Simulation summary

We ran HSE06 on CaPt2AlSi [P4/nmm] and found that its calculated VBM–CBM gap is 0.00 eV.

We ran HSE06 on Zr2RuPt3Si4 [P-4m2] (at 15 GPa) and found that its calculated VBM–CBM gap is 0.00 eV.

We ran r2SCANh on RbLuS2 [P63/mmc] and found that its calculated VBM–CBM gap is 3.27 eV. Experimentally, RbLuS2 (R-3m) has a band gap of 4.0 eV (doped, band edge in photoluminescence excitation).

When Sr2TeSeV4O16 [C2/m] (+1.5% uniaxial strain along [100]) is calculated with OFR2, the calculated VBM–CBM gap is 1.61 eV.

We ran HSE06 on TiNi4 [R-3m] (remark: doubtful: the cell isn't fully relaxed) and found that its calculated VBM–CBM gap is 0.00 eV.

We ran HSE06+D3 on InGa7Te2Se6 [P3m1] and found that its calculated VBM–CBM gap is 0.84 eV.

When Ti2CdCl4 [C2/m] is calculated with HSE06, the calculated VBM–CBM gap is 0.00 eV.

We ran HSE06 on MnIr7 [I4/mmm] and found that its calculated VBM–CBM gap is 0.00 eV.

When Sr3MnN3 [P63/m] (+1% biaxial strain in the (0001) plane) is calculated with HSE06, the calculated VBM–CBM gap is 0.00 eV.

When CaPbY4O8 [F-43m] is calculated with HSE06, the calculated VBM–CBM gap is 4.21 eV.

We ran HSE06+D3(BJ) on LuInS3 [Cmc21] and found that its calculated VBM–CBM gap is 2.95 eV.

We ran HSE06 on AuInSe2 [R-3m] and found that its calculated VBM–CBM gap is 0.76 eV.